{"compound": "WTlOBr4", "space_group": "C2/m, monoclinic", "system": "-0.8% equibiaxial strain in (100)", "method": "r2SCAN+rVV10", "calculated Eg [eV]": 0.00}
{"compound": "LaPt2Cd2", "space_group": "I4/mmm, tetragonal", "system": "lattice fixed to that of LaPt2Sn2", "method": "MS-PBEl", "calculated Eg [eV]": 0.00}
{"compound": "Nb8AsP7", "space_group": "Cmm2", "system": "at 12 GPa", "method": "HSE06", "remark": "doubtful", "calculated Eg [eV]": 0.20}
{"compound": "RuIn3", "space_group": "P42/mnm, tetragonal", "system": "+2.4% equibiaxial strain in (110)", "method": "rMS-RPBEl", "calculated Eg [eV]": 0.26}
{"compound": "K2Na2TiTe4", "space_group": "C222", "system": "+1% biaxial strain in the (100) plane", "method": "HSE06", "calculated Eg [eV]": 2.23}
{"compound": "ordered LaTe0.5S0.5", "space_group": "P63/mmc, hexagonal", "method": "WC", "calculated Eg [eV]": 0.00}
{"compound": "Na2BeS2", "space_group": "Ibam, orthorhombic", "method": "HISS", "calculated Eg [eV]": 5.22}
{"compound": "SrPbO3", "space_group": "R-3, rhombohedral", "system": "lattice fixed to that of BaPbO3", "measured": "unstrained SrPbO3 (Pnma): band gap 1.76 eV (optical)", "method": "HISS+SOC", "calculated Eg [eV]": 3.28}
{"compound": "La2Rh2Ag", "space_group": "P2/m, monoclinic", "system": "+2.4% biaxial (001) strain at constant perpendicular cell length", "method": "HSE12s", "calculated Eg [eV]": 0.00}
{"compound": "HgSc4As4Se", "space_group": "R3m, rhombohedral", "method": "revPBE0+SOC", "calculated Eg [eV]": 2.74}
{"compound": "Cs2KIn2I5", "space_group": "C2/m", "method": "HSE06", "calculated Eg [eV]": 2.96}
{"compound": "RuNi2Cu", "space_group": "P-6m2, hexagonal", "system": "+1% biaxial (11-20) strain at constant perpendicular cell length", "method": "HSE06", "calculated Eg [eV]": 0.00}
{"compound": "NaSrInF6", "space_group": "P312, trigonal", "system": "lattice fixed to that of NaSrGaF6", "method": "HSE06", "remark": "doubtful: two programs disagree under PBEsol", "calculated Eg [eV]": 8.02}
{"compound": "rock salt GeSe", "space_group": "Fm-3m, cubic", "measured": "GeSe (orthorhombic, Pnma): band gap 1.16 eV", "method": "HISS", "calculated Eg [eV]": 0.34}
{"compound": "In4P2AsSb", "space_group": "P3m1, trigonal", "system": "-3% equibiaxial strain in (0001)", "method": "HSE06", "calculated Eg [eV]": 0.00}
{"compound": "Pd4AuAl", "space_group": "P-1, triclinic", "method": "optB88-vdW", "calculated Eg [eV]": 0.00}
{"compound": "BaMg2Sb2", "space_group": "I4/mmm", "method": "HSE06", "calculated Eg [eV]": 0.90}
{"compound": "Ti3TaO7", "space_group": "C2221", "method": "HSE06", "calculated Eg [eV]": 0.00}
{"compound": "SrCaCu2Ga2", "space_group": "P-3m1, trigonal", "method": "r2SCAN+D3(BJ)+SOC", "calculated Eg [eV]": 0.00}
{"compound": "Ba2ZnCuAl6", "space_group": "R-3m, rhombohedral", "method": "HSE06", "calculated Eg [eV]": 0.00}
{"compound": "ScTi4Cu", "space_group": "P4/mmm", "method": "PBEsol", "calculated Eg [eV]": 0.00}
{"compound": "AuCuIn2Te4", "space_group": "I-42m, tetragonal", "method": "TM", "calculated Eg [eV]": 0.00}
{"compound": "CdHg2ZnTe4", "space_group": "Pmm2, orthorhombic", "method": "r2SCAN0", "calculated Eg [eV]": 1.67}
{"compound": "Ag4Al", "space_group": "Immm, orthorhombic", "system": "at 15 GPa", "method": "AM05", "calculated Eg [eV]": 0.00}
{"compound": "CsAsO3", "space_group": "Pmmn", "method": "evGW0@r2SCAN", "calculated Eg [eV]": 6.20}
{"compound": "HgSnSe", "space_group": "Cmme, orthorhombic", "system": "+2% equibiaxial strain in (001)", "method": "HSE06", "calculated Eg [eV]": 0.00}
{"compound": "Ca3ZnO4", "space_group": "Cmmm, orthorhombic", "system": "-0.8% uniaxial deformation along [001]", "method": "DD-RSH-CAM", "calculated Eg [eV]": 6.14}
{"compound": "wurtzite BP", "space_group": "P63mc", "system": "-3.6% uniaxial strain along [0001]", "measured": "unstrained BP (F-43m): band gap 2.0 eV (300 K)", "method": "QSGW", "calculated Eg [eV]": 1.86}
{"compound": "Ga2GeO5", "space_group": "Cmcm", "method": "HISS", "calculated Eg [eV]": 5.90}
{"compound": "Pt2CuGa", "space_group": "I4/mmm, tetragonal", "method": "WC", "calculated Eg [eV]": 0.00}
{"compound": "Rb2CdI3Cl", "space_group": "Immm, orthorhombic", "system": "lattice fixed to that of Rb2MgI3Cl", "method": "HSE06", "calculated Eg [eV]": 2.81}
{"compound": "NiCu3Mg2", "space_group": "P-3m1, trigonal", "system": "lattice fixed to that of NiCu3Al2", "method": "HSE06", "calculated Eg [eV]": 0.00}